Calculated properties

Ti in P6/mmm by GGA-PBEsol -> cell volume per atom 16.5 Å3/atom; vs experiment: Ti (P63/mmc): volume = 17.64 Å³/atom (diffraction)
thiospinel CuTi2S4, biaxially strained by +1% in the (001) plane by MACE-MPA-0 (machine-learned potential) -> cell volume per atom 18.2 Å3/atom; vs experiment: unstrained CuTi2S4 (Fd-3m): volume = 17.89 Å³/atom (293 K, diffraction)
Ga6N5P in P3m1 by GGA-PBEsol -> cell volume per atom 12.6 Å3/atom
Sn3C2Ge in I-4m2, #119 by PET-MAD-S 1.6 (machine-learned potential) -> cell volume per atom 19.6 Å3/atom
Ag2CuSn in P3m1, at 6 GPa by r²SCAN -> cell volume per atom 17.1 Å3/atom
CuC6 in P6/mmm by r²SCAN -> cell volume per atom 9.1 Å3/atom
HfSiGe2 in P3m1, #156 by GGA-PBEsol -> cell volume per atom 24.1 Å3/atom
In2Ga2N3As in Pmm2, +1.5% biaxial strain in the (100) plane by GGA-PBEsol -> cell volume per atom 16.0 Å3/atom
Sr2BiNbO6 in Pmm2, at 8 GPa by SevenNet-0 (machine-learned potential) -> cell volume per atom 15.5 Å3/atom
L12 trinickel silicide, biaxially strained by +2% in the (001) plane by AM05 -> cell volume per atom 10.6 Å3/atom
cesium gold selenide (CsAuSe) in Cmcm, #63, +3.6% [100] uniaxial strain by r2SCAN+D3(BJ) -> cell volume per atom 36.7 Å3/atom; vs experiment: unstrained CsAuSe (Cmcm): volume = 35.34 Å³/atom (diffraction)
SbFeO2F2 in C2/c, #15 by PET-OMat-S (machine-learned potential) -> cell volume per atom 13.9 Å3/atom; vs experiment: volume = 13.15 Å³/atom (293 K, diffraction)
indium gallium aluminum phosphide (InGaAlP3) in Cm, #8 by GFN1-xTB (tight binding) -> cell volume per atom 23.1 Å3/atom
ScBN2 in Pna2_1, #33, at p = 5 GPa by GGA-PBE -> cell volume per atom 9.0 Å3/atom
delta-TiH2 in Fm-3m by r²SCAN -> cell volume per atom 7.1 Å3/atom; vs experiment: volume = 7.42 Å³/atom (diffraction)
europium aluminum silicide (EuAl2Si2) in P-3m1, #164, +1.5% [0001] uniaxial strain by PET-OMat-S (machine-learned potential) -> cell volume per atom 21.7 Å3/atom; vs experiment: unstrained EuAl2Si2 (P-3m1): volume = 21.98 Å³/atom (293 K, diffraction)